DFT results

SrCaTi<sub>4</sub>O<sub>10</sub> [P1], -3% (100) biaxial strain / HSE12 / calculated electronic band gap 5.07 eV
Ba<sub>4</sub>CuAuSb<sub>2</sub> [P4/mmm], using the Ba<sub>4</sub>CuAuAs<sub>2</sub> cell parameters / PBEsol (remark: doubtful: the gap is so narrow that the bands may be inverted) / CBM effective mass 0.13 mₑ
Zr<sub>3</sub>Ni<sub>4</sub>Ge<sub>4</sub> [Immm], +1.2% (001) biaxial strain / PBEsol / DOS within ~0.4 eV of E<sub>F</sub> 0.441 states/eV per atom / energy relative to the unstrained structure 4.155 meV/atom / mean biaxial stress (tension positive) 3.937 GPa
Mg<sub>4</sub>SSe<sub>3</sub> [Amm2], +3.6% (001) biaxial strain / mTASK / CBM effective mass 0.37 mₑ
C<sub>20</sub>H<sub>10</sub>N<sub>2</sub> [P-1], at a pressure of 1.5 GPa / PET-OMAD-S+D3(BJ) (machine-learned potential) / volume per atom 8.8 Å3/atom [experiment: C20H10N2 (P-1) at ambient pressure: volume 10.24 Å³/atom (100 K, diffraction)]
Tl<sub>3</sub>SeO<sub>4</sub>F [I4/mcm] / SevenNet-0 (machine-learned potential) / enthalpy of formation -1.05 eV per atom
CdAlPTe [R3m] / SevenNet-l3i5 (machine-learned potential) / enthalpy of formation -0.40 eV per atom
HfRuSi [P-62m] / r2SCAN / calculated electronic band gap 0.00 eV